| formula | space group | case | functional | remark | calculated band-gap energy [eV] | measured |
|---|---|---|---|---|---|---|
| α-quartz GeO2 | P3121 | - | DFT-HSE06 | - | 5.1 | band gap = 6.6 eV (hexagonal, quartz type) |
| Be2Mn | P63/mmc | - | DFT-PBEsol | - | 0.0 | - |
| Ga4AlN5 | I-4 | (100) surface, 14.1 Å film | DFT-PBE | - | 0.2 | Al0.2Ga0.8N (alloy, wurtzite, P63mc): band gap = 3.88 eV (film, 295 K, optical transmission) |
| RuS2 | Pnnm | (100) surface, 11.3 Å film | DFT-HSE06 | - | 0.0 | bulk RuS2 (Pa-3): band gap = 1.3 eV (indirect) |
| greenockite (CdS) | - | - | PBE0@PBE | - | 2.8 | band gap = 2.42 eV (hexagonal) |
| (11-20) InAlO3 surface | R3c | 7.7 Å film | PBE+D3 | - | 1.8 | - |
| Al2PO5 | P-1 | - | HSE06@PBE | - | 4.8 | - |
| SiO2 | - | (001) film, about 9 Å thick, with Se for the outermost O | HSE06@PBE | - | 3.5 | - |
| MgAl2N2 | R-3m | - | DFT-HSE06 | - | 1.4 | - |
| defect chalcopyrite CdAl2Te4 | - | - | PBEsol0 | - | 3.1 | - |
| skippenite (Bi2Se2Te) | - | - | HSE06@PBE | - | 0.9 | Bi2Se2Te (alloy, R-3m): band gap = 0.25 eV (ARPES at 10-80 K) |
| IrRh5 | - | (100) film, about 13 Å thick ({111} on the underlying cubic axes), with Pt for the outermost Rh | DFT-r2SCAN | - | 0.0 | - |
| VCrAs2 | Pmc21 | (010) surface, 12.3 Å film | DFT-PBEsol | - | 0.0 | - |
| (001) B33 ZrNi surface | Cmcm | 6.0 Å film | DFT-PBEsol | - | 0.0 | bulk ZrNi (CrB type, Cmcm): band gap = 0 eV (a metal, no gap) |
| ordered Al0.75Ga0.25P | P-43m | - | GW (G₀W₀@PBE) | - | 2.2 | - |
| (001) Mn2Fe3 surface | Immm | 6.3 Å film | DFT-PBE | doubtful | 0.0 | - |
| (11-20) trigonal Y2O2S surface | - | 7.6 Å film | HSE06@PBE | - | 3.7 | bulk Y2O2S (P-3m1): band gap = 4.6 eV |
| ZnCdGeSiO6 | Pc | - | DFT-HSE06 | - | 4.1 | - |
| CuGaAl | - | (110) film, about 8 Å thick, with In for the outermost Al | DFT (LDA) | - | 0.0 | - |
| Ge3Si | C2/m | (100) surface, 19.5 Å film, hydrogen-capped | HSE06@PBE | - | 1.3 | - |
| In2Ga2Al2SbAs5 | C2 | - | HSE06@PBE | - | 1.0 | - |
| Mn2BiSbSe4I2 | Cm | - | DFT-HSE06 | doubtful: the k-points may have missed a band edge, or a crossing of bands | 1.6 | - |
| SnS2 | I-42d | (110) surface, 10.8 Å film | PBE0@PBE | - | 3.3 | bulk SnS2 (2H polytype, hexagonal layered, P-3m1): band gap = 2.25 eV (single crystal, 300 K, FTIR optical absorption) |
| Hg2PI | R3m | nanosheet, 1 layer | vdW-DF-cx | - | 0.0 | - |
| Sb2S3 | R-3m | sheet, 2 layers | DFT (LDA) | - | 0.4 | bulk Sb2S3 (orthorhombic, Pnma): band gap = 1.7 eV (300 K) |
| TaNbVC2N | Pm | - | DFT-PBE | - | 0.0 | - |
| (110) Ni3Sn2Bi2 surface | C2/m | 3.9 Å film | DFT-PBEsol | - | 0.0 | - |
| (11-20) Li2TaNbO6 surface | R-3 | 10.3 Å film | HSE06@PBE | - | 5.1 | - |
| (110) 3C-SiC surface | - | 20.1 Å film, hydrogen-capped | DFT (LDA) | - | 1.6 | bulk SiC (3C, F-43m): band gap = 2.2 eV (bulk) |
| (11-20) ordered K0.5Na0.5F surface | R-3m | 5.2 Å film | DFT-PBEsol | - | 4.6 | - |
| (11-20) hexagonal ZnSe surface | - | 4.0 Å film | DFT-r2SCAN | - | 3.2 | bulk ZnSe (wurtzite, P63mc): band gap = 2.83 eV (300 K) |
| (11-20) ordered ZnS0.5Te0.5 surface | R3m | 4.0 Å film | DFT-PBE | - | 2.7 | bulk ZnS0.5Te0.5 (alloy): band gap = 2.36 eV |